First-principles data

* trigonal Mo3TiCN3 [P3m1]: HSEsol theoretical band gap Eg 0.00 eV
* intermetallic GdPt3, (111)-oriented film, about 9 Å thick: rVV10+U work function 4.48 eV
* Na2SbNbO6 [Fm-3m]: LDA V/N 11.9 Å^3/atom
* ZrSiSe [P4/nmm], (100) surface, 7.2 Å film: PBE CBM depth below vacuum 4.59 eV
* tetragonal scandium gallium aluminum phosphide ScGaAl2P4 [P4/mmm], (110) face, 5.2 Å film: WC work function 4.74 eV
* Si3GeSn2 [Imm2]: PET-OMAD-S (machine-learned potential) (remark: without LO-TO splitting) ω_max(Γ) 433 cm-1
* rhombohedral hafnium zirconium selenide HfZr2Se6 [R-3], 2D slab, 4 layers: PBE CBM depth below vacuum 5.22 eV
* trigonal scandium indium nitride Sc2InN3 [P-3m1], (10-10) face, 11.3 Å film: PBE surface formation energy 2.61 J m⁻²
* B1 barium oxide: PBE GH 35.25 GPa, aggregate Young's modulus Y (VRH) 90.40 GPa, C11 115.5 GPa, C12 46.04 GPa, C44 35.59 GPa, Poisson's ratio (Hill) 0.282; vs experiment: shear modulus 35.4 GPa, C11 126.14 GPa (rock salt, 298 K), C12 48.1 GPa (single crystal, 293 K, ultrasonic), C44 34 GPa (NaCl structure), Poisson's ratio 0.256 (rock salt, single crystal, 298 K, Hill average from single-crystal constants, ultrasonic pulse)
* monoclinic ordered Ga0.8Al0.2P0.4As0.6 [Cm], Ge_As (site 2 of 3), 1 in 9: AM05 (remark: doubtful: it includes the strain energy of another functional's geometry) energy of substitution 1.23 eV
* CdZnS2 [R3m], (11-20) surface, 3.9 Å film: HSE06 theoretical band gap Eg 3.48 eV
* HfZrNbN3 [P3m1], (11-20) surface, 6.3 Å film: SevenNet-0 (machine-learned potential) surface formation energy 1.86 J m⁻²
* ordered SnTe1.25S0.25Se0.5, 2D slab: PBE (remark: doubtful: it includes the strain energy of another functional's geometry) enthalpy of formation -0.11 eV per atom
* GeSi2N4 [Imma], C substituting for N (next to 1 Ge and 3 Si), 1 in 16: SevenNet-l3i5 (machine-learned potential) energy of substitution 2.81 eV
* hexagonal Sb2Ge3O9 [P6_3/m], 2D slab, 2 layers: r2SCAN+rVV10 E_vac − E_VBM 5.89 eV
* fcc nickel: WC total magnetic moment per atom 0.65 μ_B/atom; vs experiment: saturation moment per atom 0.6 μB (bulk)
* monoclinic ordered PdSe1.5S0.5 [P2_1], Bi_Se (site 3 of 3), 16.7% Bi: rVV10 cell length a 6.151 Å, unit-cell parameter b 6.048 Å, c 7.042 Å, average bond length at the dopant site (3 nearest neighbors) 2.712 Å, relative variation of the volume per atom -0.359 %
* WN [P63mc], (10-10) surface, 5.0 Å film: WC (remark: doubtful) electronic density of states near the Fermi level (within about 0.4 eV) 0.796 states/eV per atom
* SnSiC2 [P63mc], neutral Sn vacancy, 32-atom cell, from the pure elements: PET-OMat-S+D3(BJ) (machine-learned potential) formation energy 5.45 eV
* B4N2AsP [P1]: rVV10 (remark: doubtful: it includes the strain energy of another functional's geometry) E_mix (ref. B2NP and B2NAs, both Cm) 8.507 meV per atom
* tetragonal strontium copper oxide SrCu2O2 [I4_1/amd], N_O, 25% N: PBEsol+D3(BJ) (remark: doubtful: the moment doesn't fit the electron count, so bands are partly filled on this k-mesh) total magnetic moment per cell 0.781 μB, maximum local spin moment 0.138 μB
* ordered MoSe0.25S0.75Te, V_Mo× (next to 2 S, 1 Se and 3 Te) in a sheet, 36-atom cell, from the pure elements: r2SCAN (remark: doubtful: it includes the strain energy of another functional's geometry) formation energy 4.94 eV
* ordered TiSTe0.25Se0.75, Cl_Se in a sheet, 1 in 9: LDA (remark: doubtful: it includes the strain energy of another functional's geometry) energy of substitution -1.17 eV
* rhombohedral scandium zinc aluminum oxide ScZnAlO4 [R3m], In_Zn, under -3% of biaxial strain in the (0001) plane (on the ordered crystal's own axes), 1 in 4: PBEsol cell length a 3.118 Å, c 26.47 Å, average bond length at the dopant site (4 nearest neighbors) 2.105 Å, relative variation of the volume per atom 2.344 %